First-principles data

crystal, symmetry, system, theory, atomic volume [Å³/atom], measured
Sr8Pt8Te9O47, P1, no spin, r2SCANh, 14.4, -
GeAs2Te4, R-3m, no spin, r2SCAN+D4, 28.1, -
ZnBe2Te3, Cc, -, r2SCAN+rVV10, 24.3, -
NaPm3Se4, Pm-3m, -, r2SCAN+rVV10, 25.6, -
β-yttrium disilicate, C2/m, -, r²SCAN, 13.0, "volume 12.91 Å³/atom (100 K, diffraction)"
Ti4SnO10, P-421m, -, r²SCAN, 10.8, -
ScAuZn4, I-4m2, -, r²SCAN, 15.8, -
BiSc3Te2, Immm, -, r2SCAN+rVV10, 25.7, -
HfRuGe, P-62m, -, r²SCAN, 16.2, -
MgMnF6, R-3, -, r2SCAN+U, 11.7, -
BiTiNbO6, Pna21, -, r2SCAN+rVV10, 12.2, -
NaAlTe2, I4/mcm, -, r²SCAN, 29.4, -
Ba12PtAu6, R-3, -, r²SCAN, 43.5, -
Sc17Ir6MoO36, P1, -, r²SCAN, 11.7, -
Ag3CdSi2AsSe5, P1, spin-restricted, r2SCAN+rVV10, 24.6, -
AgBiOS, P4/nmm, -, r2SCAN+rVV10, 17.6, -
Sc3MoO6, R-3, -, r2SCAN+U+rVV10, 12.0, -
La2OSe2, P21/c, -, HSE06, 24.6, -
Pd8Se, I4/mmm, -, r²SCAN, 15.2, -
SrInAs, Pnma, -, r²SCAN, 29.4, -
Rb3Ge4, P-4, -, r²SCAN, 39.1, -
Sb2TeS2, R3m, -, rev-vdW-DF2, 26.8, -
BaHf7AsO16, P1, -, r²SCAN, 12.9, -
RbK2OCl, P4/mbm, -, r2SCAN+rVV10, 27.1, -
HoY3Fe4Ge8O28, P1, -, GGA-PBEsol, 12.3, -
Ba2DyBiO6, C2/m, -, r²SCAN, 15.9, Ba2DyBiO6 (Fm-3m): volume 15.81 Å³/atom (diffraction)
NiRhAs, P4/nmm, -, r²SCAN, 13.1, volume 12.93 Å³/atom (diffraction)
La11Au12Bi16Sb, P-4, -, GGA-PBEsol, 26.9, -
Pb4SeBr6, Cm, -, r2SCAN+rVV10, 30.7, -
alpha-MnS, Fm-3m, -, r2SCAN+rVV10, 17.0, volume 17.82 Å³/atom (diffraction)
Ti3Pd7, Pmmm, -, r²SCAN, 15.1, -
Sc6S5, C2/m, -, r2SCAN+rVV10, 18.5, -